Heusler HfNi2Al [Fm-3m, no. 225] was studied in DFT (r2SCAN), where its electronic density of states near the Fermi level (within about 0.2 eV) equals 0.679 states/eV per atom, its mean Fermi speed equals 3.946 10⁵ m/s, its isotropically averaged Drude plasma energy equals 4.730 eV and its direction-averaged ρλ equals 9.667 10⁻¹⁶ Ω m².
Hf6Al3CN2 [C2/m] was studied in PET-OMAD-S (machine-learned potential) (remark: without LO-TO splitting), where its ω_max(Γ) equals 626 cm⁻¹.
tetragonal TaNbCo4Al6 [I4/mmm, no. 139] (-1% biaxial strain in the (100) plane) was studied in r2SCAN+SOC, where its electronic density of states near the Fermi level (within about 0.4 eV) equals 0.479 states/eV per atom, its energy difference ΔE with respect to the unstrained lattice equals 2.762 meV atom⁻¹ and its ⟨σ∥⟩ (tension positive) equals -3.397 GPa.
tetragonal Mg4SSe2Te [P-4m2, no. 115] (+1.6% uniaxial strain along [110]) was studied in DFT (LDA), where its calculated direct gap Eg,dir equals 1.936 eV.
rhombohedral In3B2P2As3 [R3m, no. 160] was studied in MACE-MPA-0 (machine-learned potential), where its heat of formation equals 0.19 eV/atom.
Within DFT (r2SCAN), orthorhombic Y2ScRh3Ni3In3 [Imm2, no. 44] (+1% biaxial strain in the (010) plane, other dimensions held) is found to have a lowest zone-centre optic mode frequency (negative when imaginary) of 52.93 cm⁻¹.
Within LAK, B2 CoGa (+2% biaxial strain in the (111) plane) is found to have a volume per atom of 12.3 Å3/atom. As measured, unstrained CoGa (Pm-3m) has a volume of 11.98 Å³/atom (diffraction).
rhombohedral Pb3Mg2S5 [R-3m, no. 166] was studied in PET-OMAD-S (machine-learned potential), where its K0 equals 62 GPa.
Within DFT (LDA), Sn6STe5 [P-3m1] is found to have a K0 of 51 GPa.
Within DFT-PBEsol, Al3PAsSb [C2221] (at 4.5 GPa) is found to have a volume per atom of 22.6 Å3/atom.
Within DFT (r2SCAN), tetragonal Ru2AuAl3 [P4/mmm, no. 123] is found to have a ρ of 9.466 g/cm³, a mean nearest-neighbour (NN) spacing of 2.575 angstrom, a unit-cell parameter a of 3.076 angstrom, a cell parameter along the c axis of 8.900 angstrom and an average nearest-neighbor distance at the 14-coordinate Au site of 2.879 angstrom.
tetragonal Y6Pd2LiZn3 [I4mm, no. 107] (on the lattice of Y6Pd2LiAg3) was studied in DFT-PBEsol, where its lowest zone-centre optic mode frequency (negative when imaginary) equals 45.42 cm⁻¹.